Calculated properties

Within PBE+D3(BJ), F12Li2TiW (R-3m, rhombohedral) (ε_biax = +3% in the (0001) plane) is found to have a lattice parameter a of 5.904 Å, a c-axis length of 26.27 Å, a ρ of 2.975 g/cc, a mean distance to the closest neighbouring atom of 1.863 Å, a d_min(F–first shell) of 1.858 Å and a d_max from F to its first coordination shell of 1.895 Å. Ti2NbAl5 (Pmm2) (-2% biaxial strain in the (100) plane) was studied in PBE, where its lattice parameter a equals 3.980 Å, its unit-cell parameter b equals 3.958 Å, its c-axis length equals 8.024 Å, its ρ equals 4.250 g/cc, its mean distance to the closest neighbouring atom equals 2.748 Å and its d_min(Al–first shell) equals 2.719 Å. Within r²SCAN, RuCoSi4 (R-3m) (at 5 GPa) is found to have a lattice parameter a of 3.684 Å, a c-axis length of 20.41 Å, a ρ of 5.657 g/cc, a mean distance to the closest neighbouring atom of 2.285 Å, a d_min(Co–first shell) of 2.231 Å and a d_max from Co to its first coordination shell of 2.295 Å. Ta2O5 (tantalum pentoxide) (Cmmm, orthorhombic) ([010] axis strained uniaxially by +1%) was studied in PBE, where its lattice parameter a equals 3.850 Å, its unit-cell parameter b equals 13.28 Å, its c-axis length equals 3.891 Å, its ρ equals 7.378 g/cc, its mean distance to the closest neighbouring atom equals 1.951 Å and its d_min(Ta–first shell) equals 1.922 Å. When unstrained Ta2O5 (phase not stated) is measured, the density is 8.02 g/cm³. Within PBE, AgHf2 (Fmmm, orthorhombic) is found to have a lattice parameter a of 4.554 Å, a unit-cell parameter b of 4.559 Å, a c-axis length of 12.02 Å, a ρ of 12.38 g/cc and a mean distance to the closest neighbouring atom of 3.021 Å. Within r²SCAN, BiN2Th2 (I4/mmm, tetragonal) (at a pressure of 2 GPa) is found to have a lattice parameter a of 4.046 Å, a c-axis length of 13.94 Å, a ρ of 10.20 g/cc, a mean distance to the closest neighbouring atom of 2.601 Å, a d_min(Bi–first shell) of 3.692 Å and a d_max from Bi to its first coordination shell of 4.046 Å. As measured, BiN2Th2 (I4/mmm) at ambient pressure has a = 4.075, c = 13.62 Å (X-ray diffraction). As measured, BiN2Th2 (U2N2Sb type, body-centered tetragonal, I4/mmm) at ambient pressure has a density of 10.3 g/cm³ (X-ray density). Within PBEsol, Al5BN6 (R3, rhombohedral) (ε_biax = +0.5% in the (0001) plane) is found to have a lattice parameter a of 5.270 Å, a c-axis length of 14.47 Å, a ρ of 3.287 g/cc, a mean distance to the closest neighbouring atom of 1.764 Å, a d_min(Al–first shell) of 1.832 Å and a d_max from Al to its first coordination shell of 1.949 Å. HfTiNbN3 (I4mm) (+3% biaxial strain in the (110) plane) was studied in PBEsol, where its lattice parameter a equals 3.123 Å, its c-axis length equals 13.56 Å, its ρ equals 9.079 g/cc, its mean distance to the closest neighbouring atom equals 2.156 Å, its d_min(Ti–first shell) equals 2.151 Å and its d_max from Ti to its first coordination shell equals 2.397 Å.